PBE+D3(BJ) predicts that cubic Cs3Sb (+0.8% equibiaxial strain in (110)) has a volume of 49.3 Å³ per atom.
r2SCAN+D3(BJ) gives Li4AgCl5 in #166 (+2% uniaxial strain parallel to [11-20]) a theoretical smallest direct gap of 3.910 eV.
MACE-MPA-0 (machine-learned potential) predicts that Mg5HgO6 in #10 (remark: without LO-TO splitting) has a highest zone-center phonon of 577 cm⁻¹.
DFT (PBE) predicts that LaYBr3Cl3 in #174 (+2.25% equibiaxial strain in (0001)) has a strain normal to the (0001) plane of -2.055 %.
DFT (PBEsol) predicts that B20 MnSi (+2.4% uniaxial strain parallel to [110]) has a magnetic moment of 0.47 μB per atom. In experiments on unstrained MnSi (P213), the saturation moment per atom is 0.2 μB (magnetization measurement).
rev-vdW-DF2 gives hexagonal BN (uniaxial [11-20] strain of +2%, laterally clamped) an electron effective mass of 0.53 electron masses.
DFT (PBEsol) predicts that AuBiZr2O6 in #123 (P = 6 GPa) has a theoretical band gap of 0.00 eV.
DFT (PBEsol) gives YTaO4 in #115 a formation energy of -3.14 eV per atom. In the lab, YTaO4 (M' monoclinic, P2/c) shows a formation enthalpy of -2067 kJ/mol, or -3.571 eV/atom (powder, 298 K, oxide melt solution calorimetry with literature oxide enthalpies).
SevenNet-0 (machine-learned potential) gives Ba2PbTi3O9 in #123 a formation energy of -2.86 eV per atom.
MACE-MPA-0 (machine-learned potential) gives HfVO4 in #119 (starting from the I-4m2 structure) a volume of 12.8 Å³ per atom.
Stillinger-Weber (force field) gives Cd3Hg3S4Se2 in Cm a lowest optical phonon at the zone centre (negative if imaginary) of 50.21 cm⁻¹.
DFT (PBEsol) predicts that SnSi2C3 in Cm has a formation energy of 0.75 eV per atom.
HSE06+D3(BJ)-ATM gives SnSiO4 in I41md a theoretical band gap of 4.31 eV.
r2SCAN meta-GGA gives Hf2N in #136 (P = 16 GPa) a change in volume of -6.453 %.
DFT (PBE) gives MgZn2O3 in #8 (+1% equibiaxial strain in (001)) an electron effective mass of 0.22 electron masses.
GW (G0W0 from PBE) predicts that antifluorite Rb2Se (ε_biax = +2.4% in the (110) plane, all other strains zero) has a theoretical band gap of 3.13 eV.